Simulation summary

[LAK] InAl3PBi3 in Pmm2, No. 25, same cell size and shape as InGa3PBi3: near-Fermi-level density of states (DOS, window half-width ≈ 0.2 eV) = 0.018 states/eV per atom
[DFT (r2SCAN)] BaGaBO4 in Pnma, on the lattice of PbGaBO4: computed energy gap = 4.14 eV
[HLE16] Sr2LuNbO6 in C2/m, No. 12: one-third of the trace of the high-frequency dielectric tensor = 4.082, zero-frequency electronic refractive index (directional average) = 2.021
[DFT (LDA)] SnPbSi4CGe5 in R3, No. 146: near-Fermi-level density of states (DOS, window half-width ≈ 0.4 eV) = 0.186 states/eV per atom
[hybrid DFT (HSE06)] In2Se in Pnnm, No. 58, P = 8 GPa: computed energy gap = 0.00 eV
[DFT (r2SCAN)] LiBi4Nb3O14 in C2/c, No. 15, under +1.5% shear between [001] and [010]: effective mass of electrons = 1.38 m₀
[PBEsol+DMFT] Ir7Ni5 in Pmm2, No. 25: highest long-lived on-site d-electron moment in the paramagnetic (PM) phase = 0.214 μB, maximum short-time (τ = 0) d-shell moment = 1.063 μB, QP mass enhancement = 1.323
[HSEsol] Zn3Hg5Se4Te4 in Cm, No. 8, P1 ordering, 50% unlike pairs (remark: doubtful: it includes the strain energy of another functional's geometry): energy relative to the Cm ordering with 58% unlike pairs = 3.717 meV atom⁻¹
[DFT (LDA)] C2Cl4N3P in Cmcm, No. 63, -1.5% equibiaxial strain in (010): strain energy = 0.812 meV atom⁻¹, average in-plane stress (tensile positive) = -0.519 GPa
[r²SCAN+rVV10] MoSe2 in C2/m, No. 12: density ρ = 6.668 g/cc, average nearest-neighbor distance ⟨dNN⟩ = 2.535 angstrom, lattice constant a = 13.89 angstrom, length of lattice vector b = 3.295 angstrom, c-axis length = 5.936 angstrom, angle between the a and c axes of the conventional cell = 111.5 degrees [expt.: MoSe2 (P63/mmc): density = 6.9 g/cm³]
[DFT-PBEsol] MgHgPb2As4 in I-4, No. 82, +0.5% equibiaxial strain in (001): strain energy = 0.224 meV atom⁻¹, average in-plane stress (tensile positive) = 0.260 GPa
[AM05] cubic Pt3Al, +2% equibiaxial strain in (111): near-Fermi-level density of states (DOS, window half-width ≈ 0.2 eV) = 0.698 states/eV per atom, ⟨vF⟩ = 3.820 10⁵ m/s
[DFT (r2SCAN)] Ag2ZnBr4 in Aem2, No. 39: computed energy gap = 1.77 eV
[DFT-PBEsol] Ca5In4Sn in P4/mmm: heat of formation = -0.54 eV atom⁻¹
[PBEsol+DMFT] Ni5Ag3 in Pmm2: highest long-lived on-site d-electron moment in the paramagnetic (PM) phase = 0.473 μB, maximum short-time (τ = 0) d-shell moment = 1.030 μB, QP mass enhancement = 2.942
[DFT (LDA)] 2H-PbI2 in P-3m1, No. 164: average volume per atom = 39.1 Å^3/atom [expt.: volume = 41.79 Å³/atom (diffraction)]